Computed values

xenotime TbPO4 / vdW-DF3-opt2 / unit cell dimension a: 6.923 angstrom / cell parameter along the c axis: 6.063 angstrom; vs lab value: a = 6.932, c = 6.061 Å (xenotime, single crystal, single-crystal X-ray diffraction)
fluorite-type SrCl2 in Fm-3m / SCAN / unit cell dimension a: 6.942 angstrom; vs lab value: a = 6.99 Å (CaF2 type)
rock salt EuTe / r²SCAN0 / unit cell dimension a: 6.638 angstrom; vs lab value: a = 6.597 Å
cubic CaZrO3 in Pm-3m, No. 221 / r²SCAN+rVV10 / unit cell dimension a: 4.103 angstrom; vs lab value: a = 4.02 Å (diffraction)
cubic GaN / vdW-DF2 / unit cell dimension a: 4.638 angstrom; vs lab value: a = 4.5 Å (zincblende, 298 K)
cubic perovskite CsSnCl3 / r²SCAN0 / unit cell dimension a: 5.565 angstrom; vs lab value: a = 5.589 Å (powder XRD)
zircon-type TbVO4 / DFT-LDA / unit cell dimension a: 7.067 angstrom / cell parameter along the c axis: 6.195 angstrom; vs lab value: a = 7.183, c = 6.331 Å (tetragonal zircon, diffraction)
cubic HoIr in Pm-3m, No. 221 / LAK / unit cell dimension a: 3.443 angstrom; vs lab value: a = 3.383 Å (CsCl type)